Calculated properties

Calculations on a Ge-on-Sb substitution (Ge_Sb) (site 1 of 4) in In2Ga5P3Sb4 [R3m, #160] (8.33% Ge) with DFT (r2SCAN) yield a lattice parameter along the a axis of 4.195 Å, a unit cell dimension c of 72.48 Å, an avg. dopant–NN distance (4 neighbors) of 2.439 Å and a ΔV_atom/V_atom of -1.357 %.

Calculations on Rb2HOCl [P21/m, #11] with hybrid DFT (HSE06) yield a volume per atom of 25.0 Å³/atom.

With DFT-PBEsol, we obtain for the neutral Li vacancy (V_Li) in LiBaBi [P63/mmc, #194] (24-atom cell) (remark: doubtful) a total spin magnetic moment of the cell of 0.246 μ_B and a largest atomic spin magnetic moment of 0.020 μ_B.

With DFT-PBEsol, we obtain for FeCo3B4 [Cm, #8] an average distance between Fe and its 7 nearest neighbours of 2.085 Å and an average distance between Co and its 7 nearest neighbours of 2.093 Å.

Calculations on a Bi-on-Ge substitution (Bi_Ge) in ZnGeAs2 [P-4m2, #115] (1 in 8) with DFT (r2SCAN) yield a ΔE_sub of 1.00 eV.

Calculations on NbSn2Se6 [C2/m] with HISS yield a mean density of states in a window of roughly ±0.4 eV centred on EF of 0.161 states/eV per atom.

With hybrid DFT (HSE06), we obtain for ordered ZnAl0.25In0.75NO [P1, #1] a reflectivity at 589 nm of 19.34 %, an index of refraction at 589 nm of 2.550, a k at 589 nm of 0.206, an index of refraction at 193 nm of 2.278 and a k at 193 nm of 0.788.

With DFT-PBEsol, we obtain for the (111) surface of Mn3Ir [Pm-3m] (4.1 Å film) a mean density of states in a window of roughly ±0.2 eV centred on EF of 1.087 states/eV per atom.

When TaSe2 (P63/mmc) is measured, the work function is 5.5 eV (film, 4 layers, in-situ ultraviolet photoemission). Calculations on a two-dimensional crystal of TaSe2 [R-3m, #166] (3 layers) with r2SCAN+D3(BJ) yield a work function Φ of 4.78 eV.

Calculations on a two-dimensional crystal of Ta3Mo3S5NSe6 (far pair) with SevenNet-l3i5 (machine-learned potential) yield an E_int of the pair (< 0 for attraction) of 0.073 eV.

With hybrid DFT (HSE06), we obtain for a neutral Hg-on-Cd antisite (next to 2 S and 2 Te) in Cd2Hg2STe3 [Pmm2] (32-atom cell) a calculated largest Eg near the Fermi energy of 0.601 eV and a calculated occupied-unoccupied gap of 0.601 eV.

With hybrid DFT (HSE06), we obtain for Sr2MgSb2 (010) [Cmc21, #36] (8.8 Å film) a calculated energy band gap of 1.36 eV.

Calculations on a P-on-Se substitution (P_Se) in ordered Mg0.75Cd0.25Se [P-43m, #215] (1 in 16) with hybrid DFT (HSE06) (remark: doubtful: a missing or small moment may come from starting with too little spin, or none) yield a calculated occupied-unoccupied gap of 0.000 eV.

Calculations on the neutral Te vacancy (V_Te) (site 3 of 3) in ordered PbCd3Se2.5Te1.5 [P1, #1] (32-atom cell, from the pure elements) with DFT (r2SCAN) yield a formation energy of 2.35 eV.

With DFT-PBEsol, we obtain for Ti4CoPd [P4/mmm, #123] a transverse elastic wave velocity in the polycrystal of 2.981 km s⁻¹ and a θD^el of 406.6 K.

With DFT (r2SCAN), we obtain for NiAuZn3 (010) [P21/m, #11] (5.5 Å film) a calculated energy band gap of 0.00 eV.

With r2SCAN+rVV10, we obtain for an In-on-Pd substitution (In_Pd) in PtPdNi6 [P4/mmm, #123] (1 in 4) a mean density of states in a window of roughly ±0.4 eV centred on EF of 1.028 states/eV per atom, a near-EF spin polarization of -68.75 %, a total spin magnetic moment of the cell of 20.34 μ_B and a largest atomic spin magnetic moment of 0.854 μ_B.

With DFT (r2SCAN), we obtain for Cd3O2S [Cc, #9] an electron band mass of 0.08 m_e.

With hybrid DFT (HSE06), we obtain for the (10-10) surface of La3Pt2CuIn3 [P-62m] (20.0 Å film) a mean density of states in a window of roughly ±0.2 eV centred on EF of 0.548 states/eV per atom.

With DFT (r2SCAN), we obtain for V6SiC3 [P21/m, #11] a lattice parameter along the a axis of 8.694 Å, a lattice constant b of 2.985 Å and a unit cell dimension c of 8.791 Å.

With r2SCAN+rVV10, we obtain for MgRh2Al [P4/mmm, #123] a mean density of states in a window of roughly ±0.4 eV centred on EF of 0.292 states/eV per atom.

Calculations on Au5Ag6Ga (001) [Immm, #71] (11.9 Å film) with DFT (r2SCAN) yield a mean density of states in a window of roughly ±0.2 eV centred on EF of 0.294 states/eV per atom.

Calculations on BeCdSe2 [Pna21, #33] with DFT-PBEsol yield a volume per atom of 21.7 Å³/atom.

Calculations on a neutral La-on-Ca antisite (site 1 of 2) in Ca3LaSn12 [P4/mmm] (32-atom cell, from the pure elements) with AM05 (remark: doubtful: it includes the strain energy of another functional's geometry) yield a formation energy of -0.78 eV.

Calculations on Cd6S4TeSe [C2, #5] with DFT-PBEsol yield a volume per atom of 21.5 Å³/atom.

With AM05, we obtain for YbNi2 [Fd-3m] a mean density of states in a window of roughly ±0.4 eV centred on EF of 0.804 states/eV per atom.

In experiments on GaP (F-43m), the surface energy is 0.94 J/m² ((110) face, fracture energy, fracture experiments). With DFT (r2SCAN), we obtain for 2H-GaP (11-20) (7.7 Å film) a γ_surf of 0.80 J/m².

With PBEsol+DMFT, we obtain for Hf2FeIr2CuGa2 [P-4m2, #115] a largest screened d-shell local moment in the paramagnetic phase of 0.842 μ_B and a max. d-shell μ_inst of 1.858 μ_B.

With DFT (r2SCAN), we obtain for a Ba-on-K substitution (Ba_K) in KV3O8 [P21/m, #11] (1 in 4) a ΔE_sub of -3.21 eV.

With hybrid DFT (HSE06), we obtain for a Mn-on-Sb substitution (Mn_Sb) in Y8Sb3Te4S [R-3m, #166] (1 in 6) a mean density of states in a window of roughly ±0.4 eV centred on EF of 0.343 states/eV per atom.

Calculations on the neutral Br vacancy (V_Br) in CsSrBiBr6 [P312, #149] (27-atom cell) with DFT-PBEsol yield a calculated largest Eg near the Fermi energy of 2.036 eV and a calculated occupied-unoccupied gap of 0.749 eV.

With r2SCAN+SOC, we obtain for Zn substituting for Ga in ScIrGa [Pnma] (1 in 8) a mean density of states in a window of roughly ±0.4 eV centred on EF of 0.511 states/eV per atom.